Calculated properties

In experiments on PtSi (Pnma), the work function is 5.4 eV (approximate mid-value of reported values). At the AM05 level, an orthorhombic PtSi(0 1 0) slab (9.1 Å thin film) shows an E_vac − E_F of 4.9 eV.

At the r²SCAN level, a film, in (001) orientation, of NbC (around 11 angstroms thick, outermost niobium swapped out for molybdenum) shows an E_vac − E_F of 4.3 eV.

At the r²SCAN level, the (100) surface of NbSiAs [P4/nmm] (13.9 Å film) shows an E_vac − E_F of 4.4 eV.

At the GGA-PBE level, a NiCoSi2(1 0 0) slab [Pmn2_1, No. 31] (9.5 Å thin film) shows an E_vac − E_F of 4.7 eV.

At the GGA-PBEsol level, the (1 1 0) facet of tetrataenite (FeNi) (8.7 Å thin film) shows an E_vac − E_F of 4.7 eV.

At the GGA-PBE level, a Cr2MoSi6(0 0 1) slab [C222, No. 21] (19.3 Å thin film) (remark: doubtful) shows an E_vac − E_F of 4.2 eV.

At the GGA-PBEsol level, a ReW3(0001) slab [R-3m, No. 166] (5.4 Å thin film) shows an E_vac − E_F of 4.4 eV.

According to LDA, an atomically thin sheet of CdI2-type FeI2 (1 layer thick) has an E_vac − E_F of 5.1 eV.

According to HSE06, a NiLuP(1 1 0) slab [F-43m, No. 216] (10.2 Å thin film) (remark: doubtful: the run may have ended in a false, metastable or unconverged electronic or spin state) has an E_vac − E_F of 3.4 eV.

At the GGA-PBEsol level, a sheet of ZrTiTe4 shows an E_vac − E_F of 4.9 eV.

At the LDA level, a FeLiAs(1 0 0) slab [P4/nmm, No. 129] (7.5 Å thin film) (remark: doubtful) shows an E_vac − E_F of 4.4 eV.

According to optB88-vdW, a CoRuSi2(1 1 0) slab [P4/mmm, No. 123] (6.1 Å thin film) has an E_vac − E_F of 5.1 eV.

At the HSE06 level, an atomically thin sheet of HfTe5 [Cmcm, No. 63] (2-layer) (remark: doubtful: the step to a band edge, which was taken from another method's bands, may not hold here) shows an E_vac − E_F of 4.4 eV.

According to GGA-PBE, a Cu3Ti-type SnCu3(1 0 0) slab (4.3 Å thin film) has an E_vac − E_F of 4.6 eV.

When TiTe2 (1T-CdI2 type, P-3m1) is measured, the work function is 5.5 eV ((001) face, very-low-energy electron diffraction). At the PBE+D3(BJ) level, an atomically thin sheet of 1T-TiTe2 (1 layer thick) shows an E_vac − E_F of 4.8 eV.

At the GGA-PBEsol level, a Sn3CuAu2(10-10) slab [P-3m1, No. 164] (7.4 Å thin film) shows an E_vac − E_F of 4.3 eV.